Relaxed structures from a DFT study of β-Ga2O3 (C2/m) with Br on 2.78% of the O sites (1.6×10²¹ cm⁻³); periodic array of neutral dopants, site beside 3 Ga (1 of them tetrahedral), at the undoped r2SCAN lattice

They can include metastable forms, forms that only their symmetry keeps from distorting, and reference structures, such as a clean host or a free molecule. Many lattices were held, and may come from another functional.

A doped cell (1 Br, 24 Ga and 35 O atoms), relaxed in r2SCAN on the undoped crystal's lattice:
60
Lattice="4.7396 4.5596 5.6432 -4.7396 4.5596 -5.6432 -7.5168 4.5596 5.6385" pbc="T T T"
Ga -4.012 4.554 -3.949
O -3.549 4.54 -2.167
Ga -6.829 7.595 -1.657
O -5.824 6.068 -1.395
Ga -3.988 5.946 -0.892
O -8.167 7.597 -0.362
O -2.017 3.035 -0.323
O -2.05 6.054 -0.322
O -4.099 7.595 0.302
O -4.122 4.514 0.404
O -10.224 9.143 0.355
Ga 0.411 3.034 0.946
Ga -8.322 6.077 1.011
Ga -2.179 7.595 1.05
Ga -8.322 9.118 1.011
Ga -2.256 1.498 1.097
Ga -2.254 4.571 1.094
O -0.365 1.453 1.36
O -0.363 4.617 1.357
O -6.412 6.095 1.351
O -0.286 7.595 1.419
O -6.412 9.098 1.35
Ga -5.403 7.597 1.643
Ga -5.481 4.555 1.699
Ga 0.728 6.076 1.694
O -8.744 7.597 2.148
O -2.576 3.036 2.222
O -2.619 6.096 2.213
O -2.62 9.093 2.214
O -8.569 10.605 2.202
Br 1.512 3.036 3.125
O -4.964 4.537 3.446
O -4.892 7.597 3.386
O -4.964 10.655 3.446
O 1.191 6.092 3.477
Ga -8.295 7.596 3.895
Ga -2.092 6.087 3.968
Ga -2.093 9.103 3.969
Ga -8.201 10.605 4.015
O -1.083 4.562 4.247
O -7.216 6.134 4.309
O -1.082 7.595 4.264
O -7.217 9.059 4.306
O -7.239 12.156 4.305
Ga -5.26 6.079 4.535
Ga -5.261 9.114 4.536
Ga 0.815 7.596 4.607
Ga -5.334 12.156 4.634
Ga 0.752 4.686 4.752
O 2.689 4.578 5.323
O -3.408 6.07 5.279
O -3.409 9.123 5.281
O -5.429 7.596 5.866
O 0.616 6.117 6.047
O -5.484 10.609 5.998
Ga -3.574 7.598 6.69
O -1.689 7.597 6.993
Ga -0.743 6.079 7.342
O -3.83 9.15 7.846
Ga -3.461 9.146 9.659
